Calculations on the NiAs-type IrSn(21-30) surface in P63/mmc, No. 194 with r²SCAN yield a γ_surf of 1.56 J/m2.
With r²SCAN, we obtain for Y4RuCd in F-43m, No. 216 a volume per atom of 26.3 Å³/atom.
Calculations on BiTiO3 in P-1, No. 2 with r2SCAN+U+rVV10 yield a volume per atom of 14.6 Å³/atom.
Calculations on Ag3AuTe2 in I4132 with HSE06 with spin-orbit coupling yield a theoretical E_g of 0.52 eV. In experiments on it, the band gap is 0.58 eV (cubic petzite, powder, 300 K, UV-Vis-NIR diffuse reflectance).
Calculations on Fr2LiInCl6 in Fm-3m with HSEsol yield a volume per atom of 27.3 Å³/atom.
With r2SCAN+rVV10, we obtain for Sn2WO7 in P1 an enthalpy of formation of -2.08 eV/atom.
With r2SCAN+rVV10, we obtain for Bi3GaSe6 in Pnma, No. 62 an enthalpy of formation of -0.48 eV/atom.
Calculations on the (100) surface of SrNi5 in Cmcm with r²SCAN yield a γ_surf of 1.46 J/m2.
With r2SCAN+rVV10, we obtain for Li4Tl2BiSb in P63/mmc, No. 194 a total magnetic moment per atom of 0.00 Bohr magnetons per atom.
Calculations on Li3Mn4CuP4 in P-42m, No. 111 with r²SCAN yield an enthalpy of formation of -0.66 eV/atom.
Calculations on LiInTe2 in Pna21, No. 33 with r2SCAN+rVV10 yield a compression modulus of 27 GPa.
With r²SCAN, we obtain for In2Ta2O5 in C2/m, No. 12 an enthalpy of formation of -2.07 eV/atom.